r²SCAN predicts that rhombohedral alite (tricalcium silicate) (-1.2% biaxial strain in the (10-10) plane) (remark: without LO-TO splitting) has an ω_max(Γ) of 987 cm-1.
PET-OMat-S (machine-learned potential) gives Rb3AuCl2 (I4/mmm) a cell volume per atom of 40.1 Å³ per atom.
GGA-PBEsol predicts that K2TeBr4I2 (I4/m) (remark: without LO-TO splitting) has an ω_max(Γ) of 182 cm-1.
PET-OMAD-S (machine-learned potential) predicts that CuAu-ordered copper indium telluride has a cell volume per atom of 29.8 Å³ per atom. Experimentally, CuInTe2 (I-42d) has a volume of 29.33 Å³/atom (diffraction).
GGA-PBEsol gives MgCd3S3Se (P3m1) (at 1 GPa) a cell volume per atom of 24.6 Å³ per atom.
r²SCAN predicts that TiTaCu (P4/nmm) has a near-Fermi-level density of states (DOS, window half-width ≈ 0.2 eV) of 0.910 states/eV per atom, a directionally averaged bare plasma frequency of 5.219 eV, an ωp (basal plane) of 5.934 eV, an intraband plasma energy for polarisation parallel to the c axis of 3.359 eV, a ρ0λ averaged over transport directions of 7.939 10⁻¹⁶ Ω m² and an in-plane ρλ product of 6.132 10⁻¹⁶ Ω m².
PET-OMat-S (machine-learned potential) predicts that Al4PAs2Sb (P-42m) (-1.2% uniaxial strain along [110]) has a mean κ_lat (T = 300 K) of 32.84 W/m-K, a lattice thermal conductivity perpendicular to the c axis at 300 K of 32.39 W/m-K, a κL along the c axis at 300 K of 33.74 W/m-K and a κl,avg (300 K, no isotope scattering) of 33.46 W/m-K.
GGA-PBEsol gives RbNaLi2S2 (P4mm) a conduction-band effective mass of 0.34 m_0.
r²SCAN gives Cu2TiP2 (P-3m1) (on the lattice of Cu2HfP2) a calculated energy band gap of 0.00 eV.
HSEsol gives TaNi2Si2 (I4/mmm) a calculated energy band gap of 0.00 eV.
DFT-LDA gives InAlPSb (Pmm2) (-3% biaxial strain in the (001) plane) a cell volume per atom of 25.7 Å³ per atom.
GGA-PBEsol predicts that RbTaO3 (Pm-3m) has a νH of 0.231, a polycrystalline longitudinal sound velocity of 6.875 km/s, a polycrystalline transverse sound velocity of 4.069 km/s and a Debye temperature from elastic wave velocities of 570.1 K.
HSE predicts that NiCoO2 (R-3m) (remark: doubtful: a missing or small moment may come from starting with too little spin, or none) has a wavenumber of the lowest-lying optical phonon at the Brillouin zone centre (negative if imaginary) of 203.1 cm-1.
r²SCAN predicts that CdZn3Se3Te (P3m1) (-0.75% uniaxial strain along [11-20]) has a cell volume per atom of 25.5 Å³ per atom.
r²SCAN gives LaTiTaO6 (P-31c) (+1% biaxial strain in the (0001) plane) an a-axis length of 5.269 angstrom, a length of lattice vector c of 10.22 angstrom, a density of 6.271 g/cm3, a mean nearest-neighbor separation of 2.027 angstrom, a shortest O–neighbor distance in the first coordination shell of 1.970 angstrom and a maximum distance from O to its first-shell neighbors of 1.988 angstrom.
HSE predicts that Zr2TaNbO8F2 (P2) (+2.25% biaxial strain in the (001) plane) has a wavenumber of the lowest-lying optical phonon at the Brillouin zone centre (negative if imaginary) of 102.5 cm-1.
r²SCAN predicts that ScRuZn2 (I4/mmm) (on the lattice of YRuZn2) has a mean nearest-neighbor separation of 2.858 angstrom and a mean distance between the scandium site and the 12 closest atoms of 2.871 angstrom.
GGA-PBEsol gives GaSbSSe3 (P1) (remark: doubtful) an average high-frequency dielectric constant of 9.344 and a zero-frequency electronic refractive index (directional average) of 3.057.
CHGNet 0.3.0 (machine-learned potential) predicts that In4N2PSb (P3m1) (-3% biaxial strain in the (0001) plane) (remark: doubtful: it relaxed to a cell whose proportions differ from the given one's by over 8%) has a wavenumber of the lowest-lying optical phonon at the Brillouin zone centre (negative if imaginary) of 14.68 cm-1.
r²SCAN predicts that BaMgSO (Cmcm) has a cell volume per atom of 20.5 Å³ per atom.
PET-OMAD-S (machine-learned potential) predicts that ZnAlAsSe (R3m) has an elastic constant C44 of 29.32 GPa, a νH of 0.283, a polycrystalline longitudinal sound velocity of 4.909 km/s, a polycrystalline transverse sound velocity of 2.699 km/s and a Debye temperature from elastic wave velocities of 316.8 K.
WC gives Hf2NbCN2 (Imm2) a calculated energy band gap of 0.00 eV.
r²SCAN predicts that Mg4ZnSe5 (I-4m2) has a formation enthalpy of -1.33 eV/atom.
SevenNet-0 (machine-learned potential) predicts that Ru2Cu2Zn3Cd (Fmmm) (+1% biaxial strain in the (001) plane) has a strain energy per atom of 1.292 meV per atom and a mean in-plane stress σ∥ (positive = tensile) of 1.402 GPa.
MS0 predicts that Na2MgZrTe4 (P2/m) has a harmonic mean of the directional hole effective masses of 0.326 m_0.
SG4 predicts that W2AlC (Cm) has a cell volume per atom of 13.0 Å³ per atom.
GGA-PBEsol gives SbGaO3 (Pcca) a wavenumber of the lowest-lying optical phonon at the Brillouin zone centre (negative if imaginary) of -91.50 cm-1, an average high-frequency dielectric constant of 5.274 and a zero-frequency electronic refractive index (directional average) of 2.296.
GGA-PBEsol predicts that BaSrInAsO6 (F-43m) has a conduction-band effective mass of 0.15 m_0.
GGA-PBEsol predicts that Mo2RhNi (P4/mmm) has an elastic constant C13 of 212.6 GPa, an elastic constant C33 of 413.7 GPa, an elastic constant C44 of 170.8 GPa, a νH of 0.304, a polycrystalline longitudinal sound velocity of 6.416 km/s and a polycrystalline transverse sound velocity of 3.407 km/s.
rVV10 gives CuSnS3 (R-3) (remark: without LO-TO splitting) an ω_max(Γ) of 322 cm-1.
GGA-PBEsol predicts that In3Ti3AlAs7 (R3m) has a spin polarization around the Fermi energy of 5.95 %.
r2SCAN+D3(BJ)-ATM gives TiCu3 (Pmmn) (-1% uniaxial strain along [010]) a near-Fermi-level density of states (DOS, window half-width ≈ 0.2 eV) of 0.615 states/eV per atom, a strain energy per atom of 0.538 meV per atom and an applied uniaxial stress (σ > 0 for tension) of -1.453 GPa.